| Formula | Space group | Case | Method | Remark | Result | experiment |
|---|---|---|---|---|---|---|
| AlB2AsPSb | Cm | - | GGA-PBEsol | - | K0 101 GPa | - |
| Y2IrSi | Amm2 | under uniaxial strain of -2% in the [001] direction | HISS | - | volume per atom 21.8 Å3/atom | - |
| Sr2NaLaIr | P4/mmm | on the lattice of Sr2CaLaIr | HISS | - | computed electronic band gap 0.00 eV | - |
| Zn2Sn2AsBiSb2 | C2 | - | SevenNet-l3i5 (machine-learned potential) | - | isotropic aggregate VS 1.407 km/s; Debye temperature derived from elastic moduli 149.2 K | - |
| Cs2ScInBr6 | R-3 | - | r²SCAN | - | lowest zone-center optical phonon frequency (negative if imaginary) 14.68 cm-1; ⟨ε∞⟩ 3.634; long-wavelength index of refraction (isotropic average) 1.906 | - |
| ordered Li3As0.5Sb0.5 | P-6m2 | - | r²SCAN | - | computed electronic band gap 0.77 eV | - |
| MgScPt | Cmcm | under biaxial strain of -1.5% in the (001) plane | HSE | without LO-TO splitting | highest Γ-point phonon frequency 379 cm-1 | - |
| InGa3P2Sb2 | P3m1 | - | GGA-PBEsol | - | volume per atom 25.6 Å3/atom | - |
| Sc4GeO8 | C2/m | - | r²SCAN | - | lowest zone-center optical phonon frequency (negative if imaginary) 105.3 cm-1; ⟨ε∞⟩ 4.079; long-wavelength index of refraction (isotropic average) 2.020 | - |
| MnAlH6 | R-3 | - | PET-OMat-S (machine-learned potential) | - | E_f 0.15 eV atom⁻¹ | - |
| RbZnSb | P-6m2 | - | GGA-PBEsol | - | K0 27 GPa | - |
| GaNbO4 | C2/m | - | r²SCAN | - | volume per atom 12.4 Å3/atom | GaNbO4 (C2): volume 12.59 Å³/atom (diffraction) |
| Cu2GaAlTe4 | I-4 | - | MACE-MPA-0 (machine-learned potential) | - | isotropic shear modulus μ (Hill approximation) 22.76 GPa; E_VRH 59.10 GPa; elastic constant C11 67.57 GPa; elastic constant C12 38.27 GPa; elastic constant C13 39.74 GPa; elastic constant C33 69.31 GPa | - |
| In3As2 | R-3m | on the lattice of Sc3As2 | r²SCAN | without LO-TO splitting | highest Γ-point phonon frequency 162 cm-1 | - |
| NiGe | P2_13 | constrained to the NiSi lattice | GGA-PBEsol | - | density of states within about 0.2 eV of the Fermi energy 0.343 states/eV per atom | - |
| Y2B2O4SeS | Cm | - | r²SCAN+D3(BJ) | - | computed electronic band gap 2.95 eV | - |
| Ta3CuZn2 | P4/mmm | - | GGA-PBEsol | - | density of states within about 0.2 eV of the Fermi energy 0.548 states/eV per atom | - |
| HfNb2TaC4 | P2/m | - | TM | - | computed electronic band gap 0.00 eV | - |
| Hf2Ge2SeS | P4mm | - | DFT-LDA | - | E_f -1.14 eV atom⁻¹ | - |
| Ag2ZnVTe4 | I-4 | - | PBEsol+SOC | - | computed electronic band gap 0.00 eV | - |
| Rb2AgNbO4 | I-4 | - | SCAN+rVV10 | - | volume per atom 18.9 Å3/atom | - |
| B7N4P3 | I-4m2 | - | PET-OMat-S (machine-learned potential) | - | isotropic shear modulus μ (Hill approximation) 206.9 GPa; E_VRH 481.7 GPa; elastic constant C11 506.9 GPa; elastic constant C12 56.06 GPa; elastic constant C13 134.7 GPa; elastic constant C33 488.6 GPa | - |
| RaAs2O6 | P-31m | - | GGA-PBEsol | without LO-TO splitting | highest Γ-point phonon frequency 716 cm-1 | - |
| Sc2ZrPdPt2 | C2/c | under biaxial strain of +1% in the (001) plane | DFT-LDA | - | density of states within about 0.4 eV of the Fermi energy 0.548 states/eV per atom | - |
| In3Ga5P2As6 | R3m | - | r²SCAN | - | orientationally averaged effective hole mass (harmonic average) 0.114 m_0 | - |
| Sc2RuNi | P4/mmm | at 10 GPa | r²SCAN | doubtful | Fermi-surface average of vF 4.247 10⁵ m/s | - |
| AuInSn | P6_3mc | - | PET-OMAD-S (machine-learned potential) | - | E_f -0.15 eV atom⁻¹ | - |
| TiNH | F-43m | applied [001]–[110] shear of +1.5% | HSE | without LO-TO splitting | highest Γ-point phonon frequency 1216 cm-1 | - |
| Sc2InAlN4 | P4mm | - | HSE | - | lattice constant a 3.158 Å; c lattice constant 8.804 Å; theoretical density 5.443 g/cm^3; average nearest-neighbor distance 2.123 Å | - |
| Si7C | Amm2 | - | HSE | - | computed electronic band gap 0.00 eV | - |
| TaNb3BiN3 | Cm | - | GGA-PBEsol | - | lowest zone-center optical phonon frequency (negative if imaginary) 59.90 cm-1 | - |
| Na2MnSnS4 | I-4 | +1% biaxial strain in the (001) plane | r²SCAN | - | highest zone-center phonon frequency of the computed cell 356.4 cm-1; highest spin moment of any atom 4.331 μB; strain energy per atom 0.290 meV/atom; mean in-plane stress σ∥ (positive = tensile) 0.193 GPa | - |